VMnNi2Sb2 (I-42d) was studied in r2SCAN+rVV10, where its calculated VBM–CBM gap equals 0.00 eV.

TaCuK2S4 (No. 5) was studied in r2SCAN+rVV10, where its volume equals 25.6 Å3/atom.

zirconium molybdate (ZrMo2O8) (No. 164) was studied in r2SCAN+U, where its ρ equals 3.69 g/cm^3 and its formation energy with respect to competing phases equals 8 meV per atom. Measurements on ZrMo2O8 (monoclinic, C2/c) find a density of 4.771 g/cm³ (powder, X-ray density, X-ray diffraction).

MgBi2Se4 (No. 166) was studied in DFT-r2SCAN, where its electronic part of the relative permittivity at the r²SCAN level equals 11.19.

Be2ZnN2 (No. 137) was studied in r2SCANh, where its calculated VBM–CBM gap equals 4.12 eV.

BiGaO3 (Cm) was studied in r2SCAN+rVV10, where its magnetic moment equals 0.00 Bohr magnetons per atom.

Within DFT-r2SCAN, Fe2ZnSe4 (No. 82) is found to have a ρ of 4.91 g/cm^3 and a cohesive energy of 3.46 eV per atom.

Within DFT-HSE06, In2NaRbO4 (No. 10) is found to have a calculated VBM–CBM gap of 3.18 eV.

Within the Hubbard-I limit (on PBEsol, with multiplets scaled to measurement), Sn2Al2Sm (No. 164) is found to have an energy of the unoccupied 4f level above the Fermi level of 0.48 eV and a rare-earth valence (Hubbard-I) of 3.

spessartine (Al2Mn3Si3O12) was studied in r2SCAN+U+rVV10, where its magnetic moment equals 0.00 Bohr magnetons per atom.

Within DFT-r2SCAN, CdCuO2 (No. 140) is found to have a maximum magnetic moment on an individual atom of 0.50 Bohr magnetons, a μ_0M_s of 0.00 T and an energetic preference for ferromagnetism over the lowest-lying alternative ordering of -88.1 meV per magnetic atom.

MoNaF4 (No. 109) was studied in DFT-HSE06, where its calculated minimum direct band gap equals 4.33 eV.

Within DFT-r2SCAN, MgAlV3N5 (P3m1) is found to have a ρ of 5.28 g/cm^3, a formation energy with respect to competing phases of 83 meV per atom, a cohesive energy of 5.59 eV per atom and a DOS at EF of 0.34 per eV per atom.

V3LiCs2F12 (No. 166) was studied in r2SCAN+U, where its ρ equals 3.90 g/cm^3 and its formation energy with respect to competing phases equals -13 meV per atom.

Within r2SCAN+rVV10, MoCu3I3Cl3 (No. 148) is found to have a maximum magnetic moment on an individual atom of 1.89 Bohr magnetons and a μ_0M_s of 0.00 T.

Within r2SCAN+U, TiFeLaBaO6 (No. 216) is found to have a calculated minimum direct band gap of 2.47 eV.